Simulation summary

Sb2O5 [C2/c]
functional: GGA-PBE
a-axis lattice constant: 12.885 Å
b lattice parameter: 4.903 Å
c lattice constant: 5.522 Å
β: 103.52 deg
expt.: a = 12.65, b = 4.78, c = 5.42 Å (powder, X-ray diffraction, on the paper's own axes)

AuCu3-type In3Tm
functional: r²SCAN
a-axis lattice constant: 4.574 Å
expt.: a = 4.561 Å (ordered Cu3Au type)

alpha-Li3N
functional: vdW-DF-cx
a-axis lattice constant: 3.645 Å
c lattice constant: 3.882 Å
expt.: a = 3.652, c = 3.866 Å (hexagonal)

luberoite (Pt5Se4)
functional: r2SCAN+D4
a-axis lattice constant: 6.605 Å
b lattice parameter: 4.630 Å
c lattice constant: 11.168 Å
β: 101.57 deg
expt.: a = 6.584, b = 4.602, c = 11.1 Å (single crystal, X-ray diffraction, on the paper's own axes)

half-Heusler CoTiSb [F-43m]
functional: HSE
a-axis lattice constant: 5.815 Å
expt.: a = 5.882 Å (half-Heusler, MgAgAs type, ceramic, 300 K, X-ray powder diffraction with Ge standard)

Li2B4O7 [I41cd]
functional: vdW-DF3-opt2
a-axis lattice constant: 9.450 Å
c lattice constant: 10.348 Å
expt.: a = 9.477, c = 10.286 Å (tetragonal)

magnetite (Fe3O4)
functional: vdW-DF3-opt2
a-axis lattice constant: 8.314 Å
expt.: a = 8.391 Å (magnetite, natural mineral from schist)

fluorite CdF2 [Fm-3m]
functional: RPBE
a-axis lattice constant: 5.574 Å
expt.: a = 5.4 Å (fluorite, 298 K)

L12 Pt3Y
functional: revPBE
a-axis lattice constant: 4.144 Å
expt.: a = 4.075 Å (ordered Cu3Au type)

W3Al2O12 [Pbcn]
functional: revPBE
a-axis lattice constant: 12.965 Å
b lattice parameter: 9.239 Å
c lattice constant: 9.316 Å

γ-Ge3N4 [Fd-3m]
functional: r²SCAN
a-axis lattice constant: 8.248 Å
expt.: a = 8.213 Å (γ, spinel)

TiCoO3 [R-3]
functional: PBE+D3
remark: D3 may have made this false
a-axis lattice constant: 5.033 Å
c lattice constant: 13.873 Å
expt.: a = 5.066, c = 13.918 Å (ilmenite type, 298 K, X-ray diffraction)

Cu2Sc [I4/mmm]
functional: r2SCAN+D4
a-axis lattice constant: 3.254 Å
c lattice constant: 8.298 Å

In2Ba2Se5 [Pbca]
functional: optB88-vdW
a-axis lattice constant: 12.341 Å
b lattice parameter: 13.744 Å
c lattice constant: 13.276 Å
expt.: a = 12.225, b = 13.657, c = 13.182 Å (diffraction, on the paper's own axes)

skutterudite IrAs3
functional: PBE0
a-axis lattice constant: 8.475 Å
expt.: a = 8.467 Å

fergusonite NbSmO4
functional: B3LYP
a-axis lattice constant: 7.510 Å
b lattice parameter: 11.400 Å
c lattice constant: 5.314 Å
β: 134.72 deg
expt.: b = 11.18 Å (powder XRD, on the paper's own axes)

MgS [F-43m]
functional: r²SCAN
a-axis lattice constant: 5.668 Å
expt.: a = 5.62 Å (zincblende)

cubic Laves phase Fe2Lu
functional: rev-vdW-DF2
a-axis lattice constant: 7.064 Å
expt.: a = 7.217 Å

CdSmCsSe3 [Cmcm]
functional: r²SCAN
a-axis lattice constant: 4.340 Å
b lattice parameter: 16.106 Å
c lattice constant: 11.320 Å
expt.: a = 4.3, b = 15.779, c = 11.201 Å (153 K, diffraction, on the paper's own axes)

LiZnN [F-43m]
functional: rev-vdW-DF2
a-axis lattice constant: 4.892 Å
expt.: a = 4.877 Å (fluorite type)

Cs2HgSn3Se8 [P212121]
functional: PBE0
a-axis lattice constant: 8.106 Å
b lattice parameter: 13.590 Å
c lattice constant: 18.785 Å
expt.: a = 7.92, b = 12.666, c = 18.538 Å (293 K, diffraction, on the paper's own axes)

CrNaSi2O6 [C2/c]
functional: GGA-PBEsol
a-axis lattice constant: 9.607 Å
b lattice parameter: 8.685 Å
c lattice constant: 5.269 Å
β: 107.56 deg
expt.: a = 9.567, b = 8.695, c = 5.263 Å (10 K, neutron powder diffraction, on the paper's own axes)

AgPdI3O9 [P-1]
functional: r2SCAN+D4
a-axis lattice constant: 7.224 Å
b lattice parameter: 7.992 Å
c lattice constant: 8.551 Å
interaxial angle alpha: 63.14 deg
β: 76.23 deg
interaxial angle gamma: 82.35 deg

SnGa4S7 [Pc]
functional: RPBE
a-axis lattice constant: 7.518 Å
b lattice parameter: 6.640 Å
c lattice constant: 12.938 Å
β: 105.09 deg
expt.: a = 7.269, b = 6.361, c = 12.408 Å (293 K, X-ray diffraction, on the paper's own axes)

cubic perovskite SrGeO3
functional: HSE
a-axis lattice constant: 3.797 Å

Na3Li(SO4)2·6H2O [R3c]
functional: HSEsol
a-axis lattice constant: 8.345 Å
c lattice constant: 29.925 Å
expt.: a = 8.44, c = 30.19 Å

NbI5 [P-1]
functional: r2SCAN+D3
a-axis lattice constant: 7.069 Å
b lattice parameter: 7.661 Å
c lattice constant: 10.400 Å
interaxial angle alpha: 108.98 deg
β: 90.99 deg
interaxial angle gamma: 116.23 deg
expt.: a = 7.591, b = 10.322, c = 6.977 Å (X-ray diffraction, on the paper's own axes)

orthorhombic Ta3N5
functional: vdW-DF3-opt2
a-axis lattice constant: 3.887 Å
b lattice parameter: 10.270 Å
c lattice constant: 10.289 Å
expt.: a = 3.886, b = 10.212, c = 10.262 Å (diffraction, on the paper's own axes)

LaTi2Al20 [Fd-3m]
functional: BLYP
a-axis lattice constant: 14.979 Å
expt.: a = 14.771 Å (298 K, diffraction)

double perovskite NbInSr2O6 [P2_1/c]
functional: r2SCAN+D3
a-axis lattice constant: 5.718 Å
b lattice parameter: 5.751 Å
c lattice constant: 9.917 Å
β: 125.30 deg
expt.: a = 5.735, b = 5.742 Å (neutron powder diffraction, on the paper's own axes)

B11 AuTi [P4/nmm]
functional: RPBE
a-axis lattice constant: 3.376 Å
c lattice constant: 6.175 Å
expt.: a = 3.33 Å (TiCu type (B11), room-temperature phase)

hübnerite (WMnO4)
functional: optB86b-vdW
a-axis lattice constant: 4.739 Å
b lattice parameter: 5.737 Å
c lattice constant: 4.995 Å
β: 91.06 deg
expt.: a = 4.83, b = 5.76, c = 4.998 Å (300 K, neutron powder diffraction, on the paper's own axes)